{"compound": "tetragonal tin zinc oxide SnZnO₂", "space_group": "P4mm, tetragonal", "system": "at 6 GPa", "method": "SevenNet-0+D3(BJ) (machine-learned potential)", "mean atomic volume [Å³ per atom]": 13.2}
{"compound": "tetragonal LaNbO₄ (lanthanum orthoniobate)", "space_group": "P4̄m2, tetragonal", "method": "WC", "mean atomic volume [Å³ per atom]": 12.4, "measured": "LaNbO4 (C2/c): volume 13.85 Å³/atom (diffraction)"}